Calculations on Ti3S4Te2 in C2/m with SevenNet-l3i5 (machine-learned potential) (remark: doubtful: it includes the strain energy of another functional's geometry) yield a ΔH_f of -1.10 eV per atom.

Calculations on CoSnAl2 in #63 (in the CoGaAl2 lattice) with r2SCAN yield a mean nearest-neighbour distance of 2.430 angstrom and an average distance from the Sn site to its 13 nearest neighbors of 2.818 angstrom.

With PBEsol+SOC, we obtain for Ti2SbBi in R-3m an electronic density of states near the Fermi level (within about 0.2 eV) of 0.909 states/eV per atom.

Calculations on ZrSe5 in #63 with r²SCAN+D3(BJ) yield a ΔH_f of -0.79 eV per atom.

With r2SCAN, we obtain for Y3Hg2Al7 in R-3m a mass per unit volume of 5.901 g/cc, a mean nearest-neighbour distance of 2.835 angstrom, a length of lattice vector a of 5.606 angstrom, a unit cell dimension c of 26.57 angstrom and an average distance from the Hg site to its 6 nearest neighbors of 2.809 angstrom.

Calculations on CrCo3 in Pm-3m with BEEF-vdW yield a cell volume per atom of 10.6 A^3/atom.

Calculations on TaAu5 in P4/mmm (+1.5% uniaxial strain along [100]) with r2SCAN yield an electronic density of states near the Fermi level (within about 0.2 eV) of 0.413 states/eV per atom, a strain energy per atom of 1.273 meV per atom and a tension-positive uniaxial stress of 1.601 GPa.

Calculations on InAl2GaSb3As in Pm with PBEsol yield a cell volume per atom of 28.7 A^3/atom.

Calculations on ordered Cd0.5Hg0.25Mg0.25Te in #8 with PET-OMat-S (machine-learned potential) (remark: without LO-TO splitting) yield a highest phonon wavenumber at q = 0 (without LO–TO splitting) of 238 cm⁻¹.

With HSE06, we obtain for Cd3Zn3Se5Te in #156 a calculated band gap of 1.38 eV.

Measurements on Ni0.5Pt0.5 (alloy, Fm-3m) find an ordered moment of 0.28 μB (for Ni, magnetic diffuse neutron scattering). With PBEsol, we obtain for PtNi in #166 an electronic density of states near the Fermi level (within about 0.2 eV) of 1.473 states/eV per atom, an average v_F of 3.360 10⁵ m/s, a spin polarisation in the vicinity of the Fermi level of -66.34 % and a largest local magnetic moment (spin contribution) of 0.799 Bohr magnetons.

Calculations on TiSn2SSe5 in #156 with r²SCAN+rVV10 yield a ΔH_f of -0.74 eV per atom.

Calculations on Sc3Rh4Zn in #166 with WC yield a calculated band gap of 0.00 eV.

Calculations on cubic titanium disulfide in #227 (-1% isotropic strain within the (110) plane) with r2SCAN yield a strain energy per atom of 1.721 meV per atom and an average in-plane stress (tensile positive) of -1.202 GPa.

With vdW-DF-cx, we obtain for VS2 in R3m an electronic density of states near the Fermi level (within about 0.2 eV) of 0.804 states/eV per atom.

Calculations on platinum tetrafluoride in #109 (+1.5% axial strain in the [110] direction) with PBEsol (remark: doubtful: the cells may differ in a second way, such as a distortion that only some of them made, so their differences needn't come from the stated change) yield a conduction-band effective mass of 4.03 mₑ.